HfMoSi4W2 (Pmmm)
functional: r2SCAN+SOC
mean atomic volume: 15.0 A^3/atom

MoPt4 (I4/mmm)
functional: PBEsol+D3(BJ)-ATM
electronic density of states near the Fermi level (within about 0.2 eV): 0.981 states/eV per atom

Ba2IrO6Pd (Fm-3m), on the lattice of Ba2IrNiO6
functional: LDA+U
electronic density of states near the Fermi level (within about 0.2 eV): 1.171 states/eV per atom

Ga2La3Rh2Zn (Ima2)
functional: HSE12s
remark: doubtful: it includes the strain energy of another functional's geometry
ΔE vs. Amm2 order: -1.290 meV per atom

InSeBr (P3m1)
functional: DFT-LDA
calculated E_g: 1.42 eV

GaAl4BP6 (Cm), +2% uniaxial strain along [010]
functional: DFT-LDA
calculated lowest direct bandgap: 1.027 eV

Cu3Ni2Pd2 (R3m)
functional: EAM (force field)
frequency of the lowest Γ-point optical mode (negative values denote imaginary frequencies): 40.05 1/cm

NiSbZr (Cmcm)
functional: SCAN+rVV10
mean atomic volume: 20.2 A^3/atom

Ga2N5Sc2Y (R3m)
functional: PET-OMAD-S (machine-learned potential)
G_H: 79.48 GPa
aggregate Young's modulus Y (VRH): 209.8 GPa
second-order elastic constant C11: 362.0 GPa
second-order elastic constant C12: 135.2 GPa
second-order elastic constant C13: 93.89 GPa
second-order elastic constant C33: 377.5 GPa

Ag4Sn (R-3m)
functional: AM05
remark: doubtful: it includes the strain energy of another functional's geometry
formation energy per atom: 0.06 eV per atom

GeSi5Sn6 (P3m1)
functional: DFT-LDA
calculated E_g: 0.00 eV

In2LaMgNi2 (P-3m1)
functional: MACE-MPA-0 (machine-learned potential)
mean atomic volume: 21.0 A^3/atom

Hf2Sc4CuAu (Pmmm), +4.5% shear strain between [010] and [001]
functional: DFT (r2SCAN)
mean distance to the closest neighbouring atom: 2.913 Å
minimum first-shell coordination distance d_min of Au: 2.853 Å
maximum first-shell Au–neighbour separation r_max: 3.204 Å

Se2SnTe2Zr (P2/m)
functional: PBEsol+SOC
electronic density of states near the Fermi level (within about 0.2 eV): 0.350 states/eV per atom

BaGa5Ni2 (Immm)
functional: DFT (r2SCAN)
lattice constant a: 4.073 Å
length of lattice vector b: 6.980 Å
cell parameter along the c axis: 10.22 Å
ρ_calc: 6.896 g/cm³
mean distance to the closest neighbouring atom: 2.500 Å

Al3InSe2Te4 (Imm2)
functional: hybrid DFT (HSE06)
calculated E_g: 0.00 eV

MoCo2NiSi5 (Cm), +0.5% uniaxial strain along [001]
functional: DFT (r2SCAN)
electronic density of states near the Fermi level (within about 0.2 eV): 0.101 states/eV per atom
energy difference ΔE with respect to the unstrained lattice: 0.260 meV per atom
σ (uniaxial, tension positive): 1.245 GPa

CaAgAl4Ge2 (R-3m)
functional: PET-OMat-S (machine-learned potential)
formation energy per atom: -0.24 eV per atom

β-GaS (P63/mmc), +1.5% uniaxial strain along [11-20], other dimensions held
functional: MS1
hole effective mass m_h* harmonically averaged over directions: 0.574 m₀

Si2WZr2 (P4/mbm), +2.4% biaxial strain in the (001) plane
functional: DFT (r2SCAN)
lattice constant a: 6.858 Å
cell parameter along the c axis: 3.718 Å
ρ_calc: 8.023 g/cm³
mean distance to the closest neighbouring atom: 2.597 Å
minimum first-shell coordination distance d_min of Si: 2.468 Å
maximum first-shell Si–neighbour separation r_max: 2.802 Å

HfMn2Ni9 (P4/mmm), +1.5% uniaxial strain along [100]
functional: r2SCAN+rVV10
electronic density of states near the Fermi level (within about 0.4 eV): 0.596 states/eV per atom
spin polarization near the Fermi level: -26.66 %
maximum spin magnetic moment on a single atom: 3.703 μ_B

CV2Zr (Cmcm), +2.4% biaxial strain in the (010) plane
functional: PET-OMat-S (machine-learned potential)
mean atomic volume: 13.3 A^3/atom

Li14Mn2O9 (P-3)
functional: PBEsol+DMFT
calculated E_g: 4.28 eV

C5H6N4O (P21)
functional: HSE06+D3
lattice constant a: 3.749 Å
length of lattice vector b: 10.44 Å
cell parameter along the c axis: 14.77 Å
ρ_calc: 1.591 g/cm³
mean distance to the closest neighbouring atom: 1.131 Å
lattice angle β of the conventional cell: 94.13 °
lab value: a = 3.78, b = 10.572, c = 15.039 Å (single crystal, 295 K, single-crystal X-ray diffraction, on the paper's own axes)